Computed values

Formula	Symmetry	Method	Enthalpy of formation [eV per atom]	expt.
TmTaGe	P4/nmm	r²SCAN	-0.70	-
PdAuTe4	P-3m1	r²SCAN	-0.18	-
RbCd4As3	R-3m	r²SCAN	-0.35	-
ThBe₁₃	Fm3̄c, cubic	r²SCAN	-0.17	-
monoclinic Ba₂TiO₄	-	r²SCAN	-3.30	formation enthalpy -2243 kJ/mol, or -3.321 eV per atom
KCu₂H₃P₂O₈F₂	C2/m, monoclinic	r²SCAN+U+rVV10	-1.90	-
GdTiSbO₆	P312, trigonal	r²SCAN	-2.81	-
Ba₆HfO₈	Fm3̄m, cubic	r²SCAN	-3.00	-
Ba₂ZnSi₂O₇	P4̄2₁m, tetragonal	r²SCAN+U	-3.08	-
Ti₂V₂O₇	P1̄, triclinic	r²SCAN	-3.01	-
trigonal BaSi₂	-	r²SCAN	-0.40	BaSi2 (Pnma): formation enthalpy -36.6 kcal/mol (298 K)
MgCrP2O7	C2	HSE06	-2.46	-
In₂Ga₃As₃S₃	Pmm2, orthorhombic	r²SCAN+rVV10	-0.56	-
KTaSe3	P63mc	r²SCAN+rVV10	-1.08	-
PdAg₄	C2/m, monoclinic	r²SCAN	-0.02	-
Mg₂VWO₆	P1, triclinic	r²SCAN+U+rVV10	-2.60	-
ScTaGe	I4/mmm	r²SCAN	-0.64	-
Ta₄NbGe₃	I4/mcm, tetragonal	r²SCAN	-0.44	-
SrPbTi₂O₆	Amm2, orthorhombic	HSEsol	-2.91	-
Th₂Rh₂Hg	P4/mbm, tetragonal	rev-vdW-DF2	-0.81	-
HfGeO4	I41/amd	r²SCAN+rVV10	-2.87	-
Mg₄CuIn	I422, tetragonal	r²SCAN	-0.04	-
Sr₃Mg₂In	P3̄m1, trigonal	r²SCAN	-0.23	-
Ti₃VN₄	Pm3̄m, cubic	r²SCAN	-1.79	-
Sc3AlB4	Pmmm	r²SCAN	-0.76	-
Ti₄GaAl₅	P4/m, tetragonal	r²SCAN	-0.47	-
Sn₂GeO₆	P4₂/mnm, tetragonal	r²SCAN	-1.82	-
LaO(O₂)	Cmcm, orthorhombic	r²SCANh	-2.28	-
Sc₂Zr₂O₇	C2/m, monoclinic	r²SCAN	-3.62	-
Ta₄N₅	I4/m, tetragonal	r²SCAN	-1.27	-
α-MgSO₄	-	r²SCAN+rVV10	-2.18	formation enthalpy -1284.9 kJ/mol (298 K)
zircon-type YAsO₄	-	r²SCAN+rVV10	-2.67	-